{"formula": "Cs3Sb", "sg": "Fm-3m", "case": "at 2 GPa", "xc": "GW (G0W0 from LDA)", "computed VBM–CBM gap [eV]": 1.47, "measured": "Cs3Sb (DO3, Fm-3m) at ambient pressure: band gap 1.6 eV"}
{"formula": "CSnTi2 MAX phase", "case": "[0001], [1-100] shear strain component = +4.5%", "xc": "DFT-PBE", "DOS within ~0.2 eV of EF [states/eV per atom]": 0.481, "E_strained − E_unstrained [meV/atom]": 8.844, "shearing stress (τ) [GPa]": 4.165}
{"formula": "tetragonal Co6FeMn", "sg": "P4/mmm", "xc": "DFT-PBEsol", "DOS within ~0.2 eV of EF [states/eV per atom]": 1.591, "degree of spin polarisation around EF [%]": 2.44, "largest local spin magnetic moment μ_spin [Bohr magnetons]": 2.472}
{"formula": "hexagonal ordered In0.5Ga0.5Se", "sg": "P-6m2", "xc": "HSEsol", "computed direct gap Eg,dir [eV]": 1.057}
{"formula": "alpha-cristobalite GeO2", "sg": "P41212", "xc": "DFT-PBEsol", "lowest optical-branch frequency at the BZ center (negative for an imaginary mode) [1/cm]": 71.31, "mean high-frequency relative permittivity": 2.960, "measured": "GeO2 (P42/mnm): electronic permittivity 4.1 (in the basal plane)"}
{"formula": "cubic AgAu2Sn", "sg": "F-43m", "xc": "DFT-PBE", "E_f [eV/atom]": -0.02}
{"formula": "rhombohedral ordered Ge0.75Si0.25", "sg": "R3m", "xc": "DFT-PBE", "lattice constant a [Å]": 4.015, "cell length c [Å]": 19.67, "volumetric mass density [g/cm^3]": 4.461, "mean distance to the closest neighbouring atom [Å]": 2.442}
{"formula": "Sn2GeSi3N8", "sg": "Pm", "case": "+3.6% biaxial strain in the (001) plane", "xc": "HSE06@PBE", "computed direct gap Eg,dir [eV]": 3.195}